Calculated properties

| Formula | Symmetry | Case | experimental value | Theory | Remark | Result |
|---|---|---|---|---|---|---|
| orthorhombic Hf₂ZrTiO₈ | #65 | - | - | r²SCAN+rVV10 | doubtful: it includes the strain energy of another functional's geometry | formation energy -3.8 eV per atom |
| cubic double perovskite MgSr₂TeO₆ | - | - | - | HSE06@PBE | - | computed band gap 4.4 eV |
| rhombohedral Al₂TeSe | #160 | - | - | GW (G0W0 from PBE) | - | computed smallest direct gap 2.246 eV |
| cubic ZrO₂ | - | - | volume = 11.34 Å³/atom (diffraction) | SevenNet-0 (machine-learned potential) | - | volume 11 Å³ per atom |
| VMoS5 | I4mm | - | - | GGA-PBE | - | volume 31 Å³ per atom |
| tetragonal Sr₂NiWO₆ | #87 | - | - | DFT-LDA | - | magnetic moment 0.2 μB per atom |
| cubic TiAl₃ | #221 | in the HfAl₃ lattice | unstrained TiAl3 (I4/mmm): bulk modulus = 97 GPa (ultrasonic pulse echo) | MACE-MPA-0 (machine-learned potential) | - | bulk modulus 68 GPa |
| MgZnO2 | P3m1 | P3m1 order with 50% unlike pairs | MgZnO2 (alloy, P63mc): band gap = 4.5 eV (film) | r²SCAN0 | - | computed band gap 4.6 eV |
| hexagonal CoBC | #187 | under 6 GPa pressure | - | SCAN | - | density of states within about 0.2 eV of the Fermi level 0.329 states/eV per atom; mean Fermi velocity 3.516 10⁵ m/s; spin polarisation near the Fermi level -73.31 %; largest spin moment on one atom 1.741 μB |
| trigonal In₈Se₅S₃ | #156 | under +2.25% shear between [11̄00] and [112̄0] | - | BLYP+D3 | - | computed band gap 0.4 eV |
| NbP | I41md | - | - | LAK | - | lowest optical phonon at the zone centre (negative if imaginary) 150.8 cm⁻¹ |
| tetragonal NiMgZn₂ | #123 | - | - | GGA-PBE | without LO-TO splitting | highest zone-center phonon 239 cm⁻¹ |
| MgNi2-type TiCo₂ | - | - | TiCo2 (Fd-3m): volume = 12.55 Å³/atom (diffraction) | EAM (force field) | - | volume 13 Å³ per atom |
| monoclinic NaLi₂Bi₃S₆ | #12 | - | - | GGA-PBE | - | lowest optical phonon at the zone centre (negative if imaginary) -28.92 cm⁻¹; mean electronic relative permittivity 9.067; long-wavelength refractive index (mean over directions) 3.011 |
| Sc2GaN3 | P-3m1 | +1.2% biaxial strain in the (0001) plane | - | LAK | - | hole mass (harmonic mean over directions) 0.692 m_e; energy relative to the unstrained cell 4.726 meV/atom; mean in-plane stress, positive in tension 6.076 GPa |
| tetragonal Ba₂ZrTiO₆ | #123 | - | - | r²SCAN | - | computed smallest direct gap 2.812 eV |
| KCl | - | - | band gap = 8.5 eV | GGA-PBE | - | computed smallest direct gap 5.049 eV |
| In2PAs | Pm | Pm order with 44% unlike pairs | - | GFN1-xTB (tight binding) | - | shear modulus (Hill average) 18.61 GPa; Young's modulus (Hill average) 50.61 GPa; Poisson's ratio (Hill average) 0.359; Vickers hardness (empirical estimate) 2.810 GPa; longitudinal speed of sound in a polycrystal 4.075 km/s; transverse speed of sound in a polycrystal 1.908 km/s |
| orthorhombic HfZrGe₂O₈ | #47 | (001) plane strained biaxially by +2% | - | GGA-PBE | - | hole mass (harmonic mean over directions) 2.134 m_e; energy relative to the unstrained cell 14.07 meV/atom; mean in-plane stress, positive in tension 9.360 GPa |
| moissanite-6H (SiC) | - | - | SiC (3-layer polytype, F-43m): highest zone-centre phonon = 795 cm⁻¹ (Raman) | GGA-PBE | without LO-TO splitting | highest zone-center phonon 919 cm⁻¹ |
| tetragonal YInN₂ | #123 | (001) plane strained biaxially by -2% | - | r²SCAN | - | energy relative to the unstrained cell 12.79 meV/atom; mean in-plane stress, positive in tension -7.535 GPa |
| orthorhombic HfZr₃O₈ | #38 | - | - | SevenNet-0 (machine-learned potential) | - | volume 12 Å³ per atom |
| orthorhombic BiIn₃PAs₃ | #38 | - | - | GGA-PBE | - | density 5.420 g/cm³; mean distance to the nearest neighbour 2.691 Å; lattice constant a 4.417 Å; lattice constant b 8.961 Å; lattice constant c 12.53 Å; mean distance from the Bi site to its 4 nearest neighbours 2.845 Å |
| AuCu3-type YIn₃ | - | - | - | GGA-PBE | - | lowest optical phonon at the zone centre (negative if imaginary) 88.54 cm⁻¹ |